Computed values

IrCoSi2, (001)-cut slab, thickness ~9 Å, Pt replacing the outermost Ir atoms | MS2 | work function φ: 4.85 eV
nickel monoaluminide(10-10) [R-3m], 6.2 Å slab | DFT-PBE | work function φ: 4.13 eV [experiment: NiAl (CsCl structure (B2), Pm-3m): work function = 4.81 eV ((110) face, photoemission low-energy cutoff)]
TiSSe, neutral vacant Se site in a sheet, supercell of 36 atoms | DFT-PBEsol (remark: doubtful) | work function φ: 5.41 eV
NbSnS4 [C2/m], isolated sheet, 2-layer stack | optB88-vdW | work function φ: 6.12 eV
FeSi-type chromium monosilicide(001), 9.2 Å slab | DFT-PBE (remark: doubtful) | work function φ: 4.32 eV [experiment: CrSi (P213): work function = 3.47 eV (298 K)]
MgAl2(10-11) [P-3m1], 10.1 Å slab | BLYP | work function φ: 3.01 eV
Pd2Si [P-62m], (10-10) surface, 5.6 Å film | revPBE | work function φ: 4.45 eV [experiment: Pd2Si (P-62m): work function = 5.1 eV (approximate mid-value of reported values)]
Zr2TiN3 [I4/mmm], (001) surface, 6.8 Å film | r2SCAN+rVV10 | work function φ: 2.06 eV